monoclinic SrTiP2O8 (space group C2/m) by r2SCAN+D3(BJ)-ATM => atomic volume 12.8 Å³ per atom [observed: SrTiP2O8 (C2/c): volume 12.90 Å³/atom (293 K, diffraction)]
monoclinic BaHBrCl (space group Pm), at 1 GPa by r²SCAN => atomic volume 26.3 Å³ per atom
tetragonal SiS2 (space group I-42d), -0.8% biaxial strain in the (110) plane by r²SCAN => atomic volume 22.1 Å³ per atom [observed: unstrained SiS2 (I-42d): volume 21.34 Å³/atom (diffraction)]
monoclinic Ga2In2As2PSb (space group P2) by LDA => atomic volume 25.6 Å³ per atom
tetragonal InGe2NbO8 (space group I-4m2) by r²SCAN => atomic volume 11.4 Å³ per atom
tetragonal TaIrCoAl (space group P4mm) by r²SCAN => atomic volume 13.6 Å³ per atom
trigonal TiPt2S5Se (space group P3m1) by HSE06+D3(BJ) => atomic volume 18.1 Å³ per atom
orthorhombic SrNiAuZn2 (space group Cmcm) by r²SCAN => atomic volume 19.3 Å³ per atom
tetragonal Ag2HgSnS4 (space group I-42m), +0.5% uniaxial strain along [001] by vdW-DF2 => atomic volume 27.9 Å³ per atom
tetragonal Li2InGaTe4 (space group I-4), at 8 GPa by PET-MAD-S 1.6 (machine-learned potential) => atomic volume 26.0 Å³ per atom
InB4PSbAs3 (space group P1) by PET-OMAD-S (machine-learned potential) => atomic volume 16.1 Å³ per atom
monoclinic Fe2CoPt6Ni3 (space group C2/m) by SevenNet-0 (machine-learned potential) => atomic volume 13.5 Å³ per atom
LaFeF6 (space group Fm-3m), +1.6% biaxial strain in the (110) plane by r²SCAN => atomic volume 19.7 Å³ per atom
InGaAl2P2Sb2 (space group Pm) by HSE06 => atomic volume 25.8 Å³ per atom
YCrF6 (space group R-3), -1.5% biaxial strain in the (0001) plane by PBEsol => atomic volume 16.2 Å³ per atom
rhombohedral TiZrGeSe6 (space group R3) by r2SCAN+rVV10 => atomic volume 23.9 Å³ per atom